DFT results

| formula | symmetry | system | experimental value | functional | remark | result |
|---|---|---|---|---|---|---|
| Cu3Ga2YO6 | C2/m, no. 12 | - | - | DFT (r2SCAN) | - | energy relative to the composition-weighted average of YCuO2 and GaCuO2 in their R-3m forms 55.64 meV atom⁻¹ |
| BaAg2Al3 | P6/mmm | - | - | r2SCAN+D3(BJ)-ATM | - | enthalpy of formation -0.2 eV/atom |
| Zn2Ge | Fm-3m, no. 225 | - | - | DFT (PBEsol) | - | density of states N(E) averaged over approximately EF ± 0.4 eV 0.244 states/eV per atom; highest phonon frequency at q = 0 for the cell used in the calculation 201.8 cm^-1 |
| rutile-type ruthenium dioxide | - | shear strain of +1.12% between the [100] and [001] directions | unstrained RuO2 (P42/mnm): resistivity 50 μΩ cm (approximate value) | DFT (r2SCAN) | - | electrical resistivity at 300 K 32 μΩ·cm |
| V5Mo | Cmmm, no. 65 | - | - | DFT (PBEsol) | - | electrical resistivity at 300 K 22 μΩ·cm |
| GdIr2Ga2 | I4/mmm | -2% uniaxial strain along [001] | - | MS-B86bl | - | density of states N(E) averaged over approximately EF ± 0.2 eV 0.449 states/eV per atom; electron spin polarization in an energy window around EF -13.44 %; maximum atom-resolved spin moment 6.891 Bohr magnetons; elastic strain energy 3.715 meV atom⁻¹; applied uniaxial stress (σ > 0 for tension) -3.366 GPa |
| PbGeTeO6 | P312 | - | - | DFT (PBEsol) | - | enthalpy of formation -1.4 eV/atom |
| K2SCl4 | I4/mmm | - | - | DFT (r2SCAN) | - | lowest ω_opt(Γ) (< 0 if imaginary) 52.37 cm^-1 |
| ZnGe4O9 | C2, no. 5 | - | - | DFT (r2SCAN) | - | density ρ 5.165 g/cm^3; mean nearest-neighbour (NN) spacing 1.788 Å; length of lattice vector a 7.087 Å; lattice parameter b 10.40 Å; cell parameter along the c axis 4.843 Å; conventional unit-cell parameter β 115.8 ° |
| Ba4Ga3Si5 | P3m1 | - | - | MS-B86bl | - | mean atomic volume 27 Å³/atom |
| Ga3AlPBi3 | Pmm2, no. 25 | - | - | DFT (PBEsol) | - | vt (polycrystal) 1.969 km/s; Debye temperature derived from elastic moduli 214.2 K |
| NaBaBi | F-43m | - | - | PBEsol+D3(BJ) | - | shear modulus (VRH average) 9.15 GPa; modulus of elasticity (Hill average) 24.39 GPa; c11 40.13 GPa; c12 16.44 GPa; c44 7.69 GPa |
| NiAs-type titanium monoselenide | P63/mmc, no. 194 | - | volume 17.06 Å³/atom (diffraction) | vdW-DF3-opt1 | - | mean atomic volume 17 Å³/atom |
| TlIn2RbSe4 | P-6m2, no. 187 | -1% (10-10) biaxial strain | - | DFT (PBEsol) | - | elastic strain energy 1.238 meV atom⁻¹; average in-plane stress (tensile positive) -0.739 GPa |
| Zn5CdS6 | R3m, no. 160 | - | - | DFT (PBEsol) | without LO-TO splitting | highest phonon wavenumber at q = 0 (without LO–TO splitting) 345 cm^-1 |
| Na6OTe2 | P-3m1 | - | - | PET-OMat-S (machine-learned potential) | - | bulk modulus B0 25 GPa |
| HfNH | F-43m, no. 216 | - | - | PBEsol+U | - | calculated energy band gap 1.9 eV |
| In4N3As | Pmm2, no. 25 | - | - | MS0 | - | density of states N(E) averaged over approximately EF ± 0.2 eV 0.093 states/eV per atom |
| CoTa | Pm-3m, no. 221 | cell parameters taken from VCo | - | DFT (r2SCAN) | - | mean nearest-neighbour (NN) spacing 2.502 Å; average Ta-site bond length (8 nearest neighbors) 2.502 Å |
| BaS2 | Immm | +3.6% biaxial strain in the (010) plane, other dimensions held | - | DFT (PBEsol) | - | calculated minimum direct band gap 1.246 eV |
| As2S2Se | R-3m, no. 166 | - | - | DFT (LDA) | - | average electron effective mass 0.17 m_0 |
| NaLiS | P4/nmm | - | - | hybrid DFT (HSE06) | - | calculated energy band gap 4.2 eV |
| aluminum arsenate | P21, no. 4 | - | - | DFT (PBEsol) | - | average electron effective mass 0.57 m_0 |
| Mg2CoSn | P63/mmc | -1% uniaxial strain along [11-20] | - | SevenNet-0 (machine-learned potential) | - | lowest ω_opt(Γ) (< 0 if imaginary) 78.56 cm^-1 |